1. InAl3Se4 in P63mc: PBEsol+D3(BJ) formation energy from the elements -0.5 eV per atom
2. ordered Hf1.5Ti1.5Ru2Ir in P4/mmm: PBEsol+DMFT long-time d-shell moment in the paramagnet (maximum over sites) 0.105 μ_B, highest instantaneous on-site magnetic moment of the d electrons 1.566 μ_B, quasiparticle mass enhancement 1.111
3. In3Al2N2As3 in R3m, in the In3Al2N2P3 lattice: TASK DOS near EF (about ±0.2 eV) 0.056 states/eV per atom
4. C40 CrSi2: SCAN+rVV10 volume 12 Å^3/atom [experimental value: volume = 12.02 Å³/atom (diffraction)]
5. Cs2H2Te in C2/c, +2% biaxial strain in the (010) plane, other dimensions held: HSE06 (remark: doubtful) direction-averaged hole mass mh (harmonic mean) 2.459 m_0
6. CoNi5 in Cmmm: SevenNet-l3i5 (machine-learned potential) formation energy from the elements 0.0 eV per atom
7. Ag3SnTe4 in Pmn21: LDA DOS near EF (about ±0.4 eV) 0.495 states/eV per atom
8. ordered Cu2HgSi0.5Ge0.5S2Se2 in P1, pressurized to 4 GPa: HSE06 computed band-gap energy 1.2 eV
9. MgPb4S3Se2 in I4/mmm: HSE06 volume 27 Å^3/atom
10. CaLa2Zn6 in P6/mmm: LDA+U+SOC DOS near EF (about ±0.2 eV) 0.742 states/eV per atom
11. NbCl4 in C2/m: HSE06 computed band-gap energy 2.0 eV
12. CaMnAsH in P4/nmm: PET-OMat-S (machine-learned potential) incompressibility 63 GPa
13. AgZn5 in P-62m: HSE06 computed band-gap energy 0.0 eV
14. BaRu3Cu2 in P6/mmm: MACE-MPA-0 (machine-learned potential) shear modulus (VRH average) 42.98 GPa, E_Hill 114.2 GPa, elastic stiffness c11 151.5 GPa, elastic stiffness c12 91.03 GPa, elastic stiffness c13 84.47 GPa, elastic stiffness c33 177.2 GPa
15. As5P3 in P1, ordering with P1 symmetry, 58% of pairs unlike: r²SCAN+D3(BJ) formation energy from the elements 0.0 eV per atom
16. SrPdCl6 in R-3m: r²SCAN+D3(BJ) volume 25 Å^3/atom
17. MoVSi in Pnma: mBEEF (remark: doubtful: it includes the strain energy of another functional's geometry) formation energy from the elements -0.4 eV per atom
18. KCa2BiO5 in Immm: MACE-MPA-0 (machine-learned potential) volume 16 Å^3/atom
19. PbCd4Se5 in Imm2, uniaxially strained by -4.5% along [001]: PBEsol strain energy per atom 2.950 meV/atom, uniaxial tensile stress (negative in compression) -0.600 GPa
20. Zr4N3O in Cmmm: PBEsol volume 12 Å^3/atom
21. Ba2YNbO6 in Fm-3m, +2.4% (001) biaxial strain: TPSS (remark: doubtful) direction-averaged hole mass mh (harmonic mean) 1.489 m_0
22. IrAlCoCu in P3m1: SevenNet-l3i5 (machine-learned potential) incompressibility 189 GPa
23. C15H10O2 in P-1: r²SCAN+D3(BJ) volume 9 Å^3/atom [experimental value: volume = 9.78 Å³/atom (296 K, diffraction)]
24. BeCu2I4 in I-42m: r2SCAN incompressibility 27 GPa